DFT results

In the lab, unstrained ZrS2 (CdI2 type, P-3m1) shows a static permittivity of 34.5 (in the basal plane, 298 K, from oscillator fit to reflectance, infrared reflectance). Calculations on ZrS2 (P-3m1, No. 164) (-2.25% biaxial strain in the (0001) plane) with PBE+D3(BJ) yield a static relative permittivity of 39.
Calculations on Sc2GeSiO7 (Cm, No. 8) (+1.6% biaxial strain in the (001) plane) with DFT (PBEsol) yield a strain energy per atom of 3.445 meV per atom and a mean in-plane stress (negative in compression) of 2.917 GPa.
Calculations on Ti4Co7Ge3Si3 (R3m, No. 160) (-3% biaxial strain in the (0001) plane, other dimensions held) with DFT-LDA (remark: doubtful: the average over energy may be far from the value at the Fermi level itself, and can even change the other way) yield a D(E) averaged from about 0.4 eV below to about 0.4 eV above EF of 0.711 states/eV per atom.
With MACE-MPA-0 (machine-learned potential), we obtain for ScRh5 (P6/mmm, No. 191) a lowest zone-centre optic mode frequency (negative when imaginary) of -78.35 cm^-1.
Calculations on Cu2NiS3 (P-6m2) (on the lattice of Cu2NiSe3) with DFT (PBE) yield a D(E) averaged from about 0.4 eV below to about 0.4 eV above EF of 0.691 states/eV per atom, a spin polarization near the Fermi level of -32.51 % and a largest local magnetic moment (spin contribution) of 0.791 μB.
With PET-MAD-S 1.6 (machine-learned potential), we obtain for Ti4CN3 (Pm-3m, No. 221) (at 2.5 GPa) a mean atomic volume of 10 Å³/atom.
Calculations on Si2N2O (Cmc21) (+2% uniaxial strain along [100], other dimensions held) with PET-MAD-S 1.6 (machine-learned potential) yield a strain energy per atom of 4.601 meV per atom and a σ (uniaxial, tension positive) of 6.287 GPa.
With PBE+U, we obtain for CsFe4O5F (C2/m) a largest local magnetic moment (spin contribution) of 4.150 μB.
With DFT (PBEsol), we obtain for Mg2SnTiO6 (P4/mmm, No. 123) an E_f of -2.1 eV per atom.
With PET-MAD-S 1.6 (machine-learned potential), we obtain for B2CS (R3m, No. 160) (+2.4% biaxial strain in the (11-20) plane) a strain energy per atom of 12.70 meV per atom and a mean in-plane stress (negative in compression) of 8.750 GPa.
Calculations on TaNbC2 (P-6m2, No. 187) (+1% uniaxial strain along [11-20]) with DFT (PBEsol) yield a calculated bandgap of 0.0 eV.
With DFT (PBE), we obtain for CrFeCoSi (F-43m, No. 216) (at 5 GPa) a lattice constant a of 5.613 Å, a crystal density of 7.318 g cm⁻³, a mean nearest-neighbour distance of 2.431 Å, a shortest Si–neighbor distance in the first coordination shell of 2.431 Å, a longest Si–X distance (X = first-shell neighbor) of 2.431 Å and a change in cell volume of -2.291 %.
With r2SCAN meta-GGA, we obtain for ZnO (P63mc, No. 186) a mean atomic volume of 12 Å³/atom.
Calculations on K2CdHgF6 (P4/mmm, No. 123) (at 4.5 GPa) with DFT (PBE) yield a calculated bandgap of 0.9 eV.
Measurements on Sn3PO4F3 (R3) find a volume of 17.34 Å³/atom (diffraction). Calculations on Sn3PO4F3 (R3) with DFT (PBE) yield a mean atomic volume of 19 Å³/atom.
With MACE-MPA-0 (machine-learned potential), we obtain for AgCo3 (Pm-3m, No. 221) (on the lattice of RhCo3) a G_Hill of 89.62 GPa, an isotropic Young's modulus in the Voigt–Reuss–Hill (VRH) scheme of 236.4 GPa, a C11 of 284.9 GPa, a C12 of 184.4 GPa, a C44 of 131.9 GPa and an isotropic Poisson ratio (VRH) of 0.319.